Calculated properties

- Ba2 Bi3 [Immm, no. 71]: DFT (PBEsol) lattice constant a 4.792 Å, lattice constant b 7.803 Å, lattice constant c 10.12 Å, density 7.916 g/cm³, mean distance to the nearest neighbour 3.400 Å, shortest distance between two atoms 3.211 Å; vs lab value: a = 4.819, b = 7.989, c = 9.982 Å (293 K, diffraction, on the paper's own axes)